With WC, we obtain for Ag3BrI2 (P-3m1) (remark: doubtful) a hole mass (harmonic mean over directions) of 0.421 m_e.
With PET-OMat-S (machine-learned potential), we obtain for C14 Laves phase Fe2Ti (P63/mmc) (-0.8% (0001) biaxial strain) an energy relative to the unstrained cell of 1.204 meV/atom and a mean in-plane stress, positive in tension of -1.896 GPa.
With SevenNet-l3i5 (machine-learned potential), we obtain for monoclinic AsNbO5 (Cc) a lowest optical phonon at the zone centre (negative if imaginary) of 117.8 cm⁻¹.
Calculations on trigonal Cd3SSi (P3m1) (lattice fixed to that of Ca3SiS) with r2SCAN+SOC yield a calculated band gap of 0.0 eV.
With PBE, we obtain for cubic O6PbSrTiZr (F-43m) an energy of formation of -2.8 eV/atom.
With PET-OMat-S (machine-learned potential), we obtain for La4CdOS6 (P63mc) a lowest optical phonon at the zone centre (negative if imaginary) of 32.22 cm⁻¹.
With r2SCAN+D3(BJ)-ATM, we obtain for alpha-Ti (P63/mmc) a volume of 17 Å³/atom. Experimentally, it has a volume of 17.66 Å³/atom (diffraction).
With PET-MAD-S 1.6+D3(BJ) (machine-learned potential), we obtain for orthorhombic O8Si3Zr (Fmm2) ([001] axis strained uniaxially by -1%) a volume of 20 Å³/atom.